Simulation summary

| compound | symmetry | case | experiment | theory | volume [Å³/atom] |
|---|---|---|---|---|---|
| Ag2AlTe4Zn | Aem2 | - | - | PBEsol | 29 |
| Al2FeV | I4/mmm | - | - | SevenNet-0 (machine-learned potential) | 13 |
| Hg5S8Zn3 | Pm | - | - | PET-OMAD-S (machine-learned potential) | 23 |
| BaK2O4Pt | I-4m2 | - | - | BEEF-vdW | 18 |
| Ga2HfMg2Rh2Zr | P-4m2 | P-4m2 order with 33% unlike pairs | - | PET-MAD-S 1.6 (machine-learned potential) | 18 |
| AlIn6Sb7 | R3m | +1% uniaxial strain along [0001] | - | r2SCAN | 35 |
| Rh8CuNi | P4/mmm | - | - | r2SCAN+rVV10 | 13 |
| Co3MnNi2Pt2 | P-4m2 | at 4 GPa | - | MACE-MPA-0 (machine-learned potential) | 12 |
| CdGa2S2Se2 | P1 | - | - | PET-OMat-S (machine-learned potential) | 25 |
| Pd5Pt | P-62m | - | - | PBEsol | 15 |
| Pd2CuIn | P4/mmm | - | - | r2SCAN+rVV10 | 15 |
| Ni4Si4TaZr2 | Imm2 | - | - | MACE-MPA-0 (machine-learned potential) | 14 |
| C4H8N10O8 | P-1 | +3% biaxial strain in the (001) plane | unstrained C4H8N10O8 (P-1): volume = 9.79 Å³/atom (296 K, diffraction) | rVV10 | 10 |
| Mn2Ge | P63/mmc | +2.25% biaxial strain in the (0001) plane | - | CHGNet 0.3.0 (machine-learned potential) | 13 |
| Pb5STe4 | R-3m | +0.75% biaxial strain in the (11-20) plane | - | PBEsol | 32 |
| AgSbSn | F-43m | - | - | vdW-DF-cx | 26 |